When AgAlGeSe4 [I-4, #82] is calculated with r2SCAN+rVV10, the elastic shear modulus is 19 GPa and the tensile modulus is 49 GPa.
When As4GeS7 [P-3m1, #164] is calculated with Meep, on r2SCAN with the gap of HSE06, the 193 nm extinction ratio as a wire-grid polarizer is 9.8 dB and the 193 nm transmittance as a wire-grid polarizer is 26 %.
When SrGeSe2 [P21/c] is calculated with r2SCAN+rVV10, the crystal density is 4.81 g cm⁻³, the formation energy ΔEcp relative to the most competing phases is 48 meV per atom and the cohesive energy is 4.14 eV per atom.
We ran phonons at Γ and the response to a field (r2SCAN) on Sr5Bi2O2 (strontium bismuth oxide) [P4/mmm, #123] and found that its relative permittivity εr (static, AMSET input) is 19.4 and its effective polar optical phonon energy is 24 meV.
We ran r2SCAN, with independent particles on La4Cu2F (lanthanum copper fluoride) [I4/mmm, #139] and found that its extinction coefficient k of the film at 193 nm is 1.48 and its film refractive index at 193 nm is 0.84.
We ran r2SCAN on Li2Zn3F8 (lithium zinc fluoride) [C2/m, #12] and found that its crystal density is 4.06 g cm⁻³, its formation energy ΔEcp relative to the most competing phases is 39 meV per atom and its cohesive energy is 3.85 eV per atom.
When LiMgO6TeY [P21, #4] (no spin) is calculated with r2SCAN, the E_f is -2.46 eV per atom.
When ZnIn2GeN4 [I-42m] is calculated with r2SCAN, the bulk modulus K is 158 GPa.
When Sc2MoO6 [P321] is calculated with PBE0, of the electrons alone, at long wavelengths, the optical anisotropy Δn is 0.086 and the real part of the refractive index is 2.186.
We ran r2SCAN on ordered Ta0.5Nb0.5C [R-3m, #166] and found that its rms Fermi velocity is 8.31 10⁵ m/s, its a-axis plasma frequency is 7.41 eV, its intraband plasma frequency for b-axis polarisation is 7.41 eV and its c-axis plasma frequency is 6.71 eV.
We ran HSE06+D3 on Sb2Se [P-3m1, #164] and found that its cell volume per atom is 26.9 Å³ per atom.
We ran Boltzmann equation in PET-OMat, on a structure that the potential relaxed and DFT didn't on chromium vanadate-III (temperature: 300) (remark: without scattering by spins) and found that its isotropic average of the lattice thermal conductivity κl at 300 K from MLP-based BTE calculations is 22.51 W m⁻¹ K⁻¹, its phonon thermal conductivity in the direction of highest conductivity at 300 K from Boltzmann transport calculations with an ML potential is 24.30 W m⁻¹ K⁻¹, its lowest directional lattice thermal conductivity at 300 K from the Boltzmann transport equation with a machine-learning interatomic potential is 20.53 W m⁻¹ K⁻¹, its κph anisotropy ratio (max/min, 300 K, MLFF + BTE) is 1.18, its directionally averaged lattice thermal conductivity κL of the isotopically pure crystal at 300 K from the phonon BTE with an ML potential is 22.63 W m⁻¹ K⁻¹ and its a-axis lattice thermal conductivity at 300 K (BTE, machine-learned potential) is 24.30 W m⁻¹ K⁻¹.
We ran r2SCAN+rVV10 on La5C2I9 [P-1] and found that its computed lowest direct bandgap is 1.55 eV.
We ran r2SCAN+U on a (100)-oriented Mo2O11P2 surface [Pnma, #62] and found that its surface energy σ is 0.26 J/m^2.
We ran r2SCAN+rVV10 on Bi2SSe2 [Pnma, #62] and found that its crystal density is 7.47 g cm⁻³, its formation energy ΔEcp relative to the most competing phases is 9 meV per atom and its cohesive energy is 3.15 eV per atom.
We ran r2SCAN on Zr7O11N2 [P1] (remark: without LO-TO splitting) and found that its highest optical phonon frequency at Γ is 780 cm⁻¹.
When Li3FeF6 [R-3] is calculated with Boltzmann equation in r2SCAN, the average frequency-normalised phonon broadening at 300 K at the r2SCAN level is 27.4 %.
We ran AMSET without the carriers' screening of phonons (r2SCAN's bands fitted to HSE06's, with spin-orbit coupling) on BiInTe [Pnma] and found that its μn at 300 K from AMSET is 518 cm²/Vs, its (S²σ)_max (n-type, T = 300 K, AMSET) is 14.7 μW/(cm K²), its Seebeck coefficient calculated with AMSET at 300 K and an electron concentration of 10¹⁹ cm⁻³ is -182 μV K⁻¹, its peak dimensionless figure of merit for electron carriers at 300 K with an assumed phonon thermal conductivity κph is 0.35, its electron mobility μe at 300 K along the second-highest-mobility axis (AMSET) is 593 cm²/Vs and its polar optical phonon scattering rate of electrons in the pure crystal at 300 K is 16.6 per ps.
When AgBiW2O8 [C2/m] is calculated with DD-r2SCANH with spin-orbit coupling, the computed energy gap is 3.95 eV.
In experiments on Sr5Sn3 (I4/mcm), the volume is 36.60 Å³/atom (diffraction). When the Sr-Sn compound Sr5Sn3 [I4/mcm, #140] is calculated with r2SCAN, the cell volume per atom is 38.1 Å³ per atom.
When the (130) surface of Ba2Zn3In5 [Ibam] is calculated with r2SCAN, the electron work function is 3.46 eV.
We ran r2SCAN+U on CrGeSbO6 [P42nm] and found that its largest atomic magnetic moment is 2.42 μB, its spontaneous magnetization is 0.00 T and its energetic preference for ferromagnetism over the lowest-lying alternative ordering is -2 meV per magnetic atom.
We ran r2SCAN on the (131) surface of Pd-Cu compound PdCu4 [Cmmm, #65] and found that its surface energy σ is 1.70 J/m^2.
We ran r2SCAN on Y3C2 (yttrium carbide) [P-3m1, #164] and found that its net spin moment is 0.00 μ_B/atom.
When Zr5Ga3 [P63/mcm] is calculated with r2SCAN (remark: the magnetic order is undecided), the largest atomic magnetic moment is 0.24 μB, the spontaneous magnetization is 0.09 T, the abs(P(EF)) is 13 % and the energetic preference for ferromagnetism over the lowest-lying alternative ordering is 6 meV per magnetic atom.
When GeIn2MgN4 [I-42m, #121] is calculated with AMSET without the carriers' screening of phonons (r2SCAN's bands fitted to HSE06's, with spin-orbit coupling), the relative contribution of polar optical phonons to hole scattering in the pure crystal at 300 K is 69 %, the best-to-worst-axis S²σ ratio at 300 K from AMSET, at the hole concentration that maximises the best-axis S²σ is 1.1, the maximum p-type power factor along the best axis at 300 K from AMSET is 8.8 μW/(cm K²), the σ (p = 10¹⁹ cm⁻³, 300 K, AMSET) is 42 S/cm and the hole drift mobility μ computed using AMSET at a carrier density of 10¹⁹ cm⁻³ and 300 K is 26 cm²/Vs.
We ran r2SCAN+U on NiAlW2O8 [P1] and found that its largest atomic magnetic moment is 1.66 μB, its spontaneous magnetization is 0.00 T and its energetic preference for ferromagnetism over the lowest-lying alternative ordering is -38 meV per magnetic atom.
When CsAcNb2O7 [P4/mmm] (temperature: 300) is calculated with Boltzmann equation in PBEsol, the PBEsol-BTE ⟨κ_lat⟩ at 300 K is 2.18 W m⁻¹ K⁻¹, the lowest directional κL at 300 K from the PBEsol phonon Boltzmann transport equation is 0.73 W m⁻¹ K⁻¹, the ratio of κph in the most conductive direction to that in the least conductive (300 K, Boltzmann equation, PBEsol) is 3.96, the PBEsol-BTE average phonon linewidth normalized by frequency at 300 K is 7.26 % and the interband tunnelling share of κ_lat at 300 K (Boltzmann equation, PBEsol functional) is 21.14 %.
When Au4SnO4 [P42/n] is calculated with perturbation theory (r2SCAN), the high-frequency dielectric constant ε∞ used in the AMSET calculation is 8.1.
When Cu4TiTe4 (copper titanium telluride) [P-43m, #215] is calculated with r2SCAN, the crystal density is 6.30 g cm⁻³, the formation energy ΔEcp relative to the most competing phases is 13 meV per atom and the cohesive energy is 3.60 eV per atom.
We ran r2SCAN on Ag2Ga2TeS3 [C2] and found that its crystal density is 5.10 g cm⁻³, its formation energy ΔEcp relative to the most competing phases is 25 meV per atom and its cohesive energy is 3.34 eV per atom.
We ran r2SCAN+rVV10 on Bi2ZnO4 (bismuth zinc oxide) [C2/m, #12] and found that its largest longitudinal-mode acousto-optic figure of merit is 48.16 10⁻¹⁵ s³/kg, its maximum Brillouin figure of merit n⁷p²/(ρv) is 779 10⁻⁹ m² s/kg, its pressure derivative of the average refractive index (dn/dP) is 14.60 10⁻³ per GPa and its highest photoelastic stress coefficient is 21.67 per TPa.